Calculated properties

r2SCAN+D3(BJ) predicts that Te substituting for S (site 4 of 4) in BiS2 (space group C2/m) (1 in 24) has a calculated max. energy gap near E_F of 1.290 eV and a calculated energy gap between occupied and unoccupied states of 1.290 eV. Experiment gives undoped BiS2 (C2/m) an optical gap of 1.1 eV (at an unstated temperature, by UV-Vis-NIR spectroscopy).

vdW-DF-cx predicts that O-site S (site 5 of 5) in SiO2 (space group Cmc21, orthorhombic) (6.25% S doping) has a calculated max. energy gap near E_F of 5.636 eV and a calculated energy gap between occupied and unoccupied states of 5.636 eV. In the lab, undoped SiO2 (amorphous) shows a band gap of 8.9 eV (approximate).

HSE gives As-site Sn (site 2 of 4) in Ga8P3As4Sb (space group Pm, monoclinic) (substituted fraction x = 1/8) a calculated max. energy gap near E_F of 0.587 eV and a calculated energy gap between occupied and unoccupied states of 0.000 eV.

LDA predicts that Sn-site Ga in SnGeSi2O8 (space group P2/m, monoclinic) (substituted fraction x = 1/4) has a calculated max. energy gap near E_F of 2.651 eV and a calculated energy gap between occupied and unoccupied states of 0.000 eV.

HSE06+D3(BJ) gives In3Ga3P5As (space group P3m1, trigonal) a calculated max. energy gap near E_F of 1.457 eV and a calculated energy gap between occupied and unoccupied states of 1.457 eV.

r2SCAN+rVV10 predicts that MnBiNbO5 (space group P1, triclinic) has a calculated max. energy gap near E_F of 2.225 eV and a calculated energy gap between occupied and unoccupied states of 2.225 eV.

r2SCAN0 gives Mo substituting for Pd (site 3 of 3) in vysotskite (PdS) (space group P42/m) (1 in 16) a calculated max. energy gap near E_F of 1.121 eV, a calculated energy gap between occupied and unoccupied states of 1.121 eV, a net magnetic moment of the simulation cell (spin only) of 4 Bohr magnetons and a max. atomic spin moment m_s of 2.752 Bohr magnetons. When PdS (P42/m) is measured, the band gap is 1.6 eV (approximate, n-type).

HSE predicts that a neutral missing Al atom (site 2 of 4) in GaAl7P8 (space group P-42m, tetragonal) (64-atom simulation cell) has a calculated max. energy gap near E_F of 1.000 eV, a calculated energy gap between occupied and unoccupied states of 0.922 eV, a net magnetic moment of the simulation cell (spin only) of 3 Bohr magnetons and a max. atomic spin moment m_s of 0.385 Bohr magnetons.